1. NaCr2S4 in C2/m: PBE magnetization M 0.0 Bohr magnetons per atom
2. Ba4CdZnP4 in P21: r2SCAN high-frequency dielectric constant ε$_{∞}$ (r2SCAN) 9.11
3. tetragonal CdGeO$_{3}$ in I-4, temperature: 800: PET-MAD linear thermal expansivity α averaged over 300–800 K in MD with a foundation potential 3.9 ppm/°C, axial CTE anisotropy α$_{max}$ − α$_{min}$ (300–800 K, universal MLIP MD) 8.8 ppm/°C
4. MnAuIn in F-43m: r2SCAN atomic volume 21 Å3/atom
5. La3Co2N4 in I4/mmm: r2SCAN formation energy -0.9 eV per atom
6. monoclinic P$_{3}$O$_{4}$F$_{5}$ in Cm: r2SCAN+D4 volumetric mass density 2.20 g cm⁻³, E$_{hull}$ (compound itself excluded from the hull) 43 meV/atom
7. tetragonal LiSrN in P4$_{2}$/mmc: r2SCAN K$_{0}$ 58 GPa
8. Ca2InF7 in Aem2: r2SCAN formation energy -3.7 eV per atom
9. V3Ga2 in P4/mbm: PBE formation energy -0.1 eV per atom
10. tetragonal BaAcTeF$_{3}$ in P4/nmm: HSE06 computed energy band gap 1.9 eV
11. orthorhombic Li$_{4}$Cr$_{3}$O$_{8}$ in F222: r2SCAN magnetization M 0.4 Bohr magnetons per atom
12. monoclinic TbB$_{3}$O$_{6}$ in P2$_{1}$: PBE shear modulus G 83.9 GPa, E 209 GPa
13. hexagonal V$_{2}$CrP$_{3}$ in P6$_{3}$22, double counting: fixed, kelvin: 600: PBEsol+DMFT at 600 K with a fixed double counting relative DMFT spectral weight of the magnetic ions at the poorer gap edge (taken as 0 for no gap or a gap set by a wide band) 0.0 %
14. triclinic Cs$_{3}$Co$_{2}$O$_{5}$ in P1: r2SCAN+U computed direct gap E$_{g}$^dir 1.84 eV
15. orthorhombic BN in Imm2: r2SCAN atomic volume 16 Å3/atom; vs observed: BN (F-43m): volume = 5.91 Å³/atom (diffraction)
16. SrVHO2 in P4/mmm, double counting: following, kelvin: 600: PBEsol+DMFT at 600 K with no U on the anions, paramagnetic computed paramagnetic-phase band gap from dynamical mean-field theory 0.0 eV, DMFT mass enhancement 3.3, γ per formula unit (DMFT) 16.6 mJ/(mol K²), largest screened local moment along one axis from paramagnetic DMFT 1.3 μ_B, max. local √⟨m_z²⟩ (DMFT) 2.09 μ_B